Computed values

1. Ca3P2O8 [R-3m]: HSE06 computed smallest valence-to-conduction band separation at the same k-point 7.48 eV
2. Mn2AlReO6 [P21/c]: r2SCAN mean atomic volume 10 Å3/atom
3. SnSr2Te3 [P-3m1]: r2SCAN+rVV10 mean atomic volume 36 Å3/atom
4. InScZnS4 [Imma]: r2SCAN clamped-ion permittivity ε∞ computed with the r2SCAN functional 6.73
5. Ag2Cs5F8 [Immm]: PBE enthalpy of formation -2.1 eV atom⁻¹
6. Fe3Co3AsP2 [Imm2]: r2SCAN max. atomic moment 3.01 μB, μ_0M_s 1.19 T, absolute value of the spin polarization at EF 100 %, E(lowest non-FM order) − E(FM) 77 meV per magnetic atom
7. Zn2Mn3Li2As4 [I-42m]: HSE06 computed smallest valence-to-conduction band separation at the same k-point 1.56 eV
8. ScCoSr2AsO3 [P4/nmm]: r2SCAN (remark: the magnetic order is undecided) max. atomic moment 0.64 μB, μ_0M_s 0.05 T, absolute value of the spin polarization at EF 35 %, E(lowest non-FM order) − E(FM) 0.0 meV per magnetic atom
9. TiPd2Zn [Fm-3m]: a learned potential, on a structure that the potential relaxed and DFT didn't volume of the MLFF-optimized structure without DFT optimization 14.60 Å3/atom, ΔEf with both energy and relaxation from an ML potential instead of DFT -0.633 eV atom⁻¹, energy relative to competing phases from a machine-learning potential, on a geometry optimized with the potential but not with DFT 31 meV atom⁻¹
10. CO2BrCl [P21]: HSE06+D3 computed band gap Eg 4.0 eV
11. AlLiS2 [Pmc21]: HSE06 computed band gap Eg 4.4 eV
12. C2N2S2 [P21212]: r2SCAN+D4 computed smallest valence-to-conduction band separation at the same k-point 2.62 eV
13. Zn4Au3Ir [I4/mmm]: r2SCAN enthalpy of formation -0.2 eV atom⁻¹
14. In2TeS [Pm]: r2SCAN+rVV10 mean atomic volume 31 Å3/atom
15. InK3P2 [Ibam]: HSEsol computed band gap Eg 1.5 eV
16. FeThI5Cl [P1]: r2SCAN+U enthalpy of formation -1.2 eV atom⁻¹
17. SbNH3Cl5 [Cm]: HSE06 computed band gap Eg 4.0 eV
18. TcV2Si [F-43m]: r2SCAN max. atomic moment 1.85 μB, μ_0M_s 0.51 T, absolute value of the spin polarization at EF 7 %, E(lowest non-FM order) − E(FM) 36 meV per magnetic atom
19. BaAg2KTe4 [I4mm]: r2SCAN density 5.92 g/cm³, energy relative to the most stable decomposition products -6 meV atom⁻¹, cohesive energy 3.08 eV atom⁻¹, density of states at the Fermi energy 0.24 per eV per atom
20. Gd3SbO3 [C2/m]: PBE max. atomic moment 6.74 μB, μ_0M_s 0.00 T, E(lowest non-FM order) − E(FM) -11 meV per magnetic atom
21. Be5MgP4 [P2/m]: r2SCAN mean atomic volume 14 Å3/atom
22. UO2 [Cmce]: r2SCAN max. atomic moment 1.70 μB, μ_0M_s 0.57 T, E(lowest non-FM order) − E(FM) 3 meV per magnetic atom [expt.: UO2 (fluorite, Fm-3m): ordered moment = 1.74 μB (for U, 5 K)]
23. CuFeO5P [C2/c]: r2SCANh enthalpy of formation -1.9 eV atom⁻¹
24. VCu2KO4 [I-42m], no spin: r2SCAN enthalpy of formation -1.7 eV atom⁻¹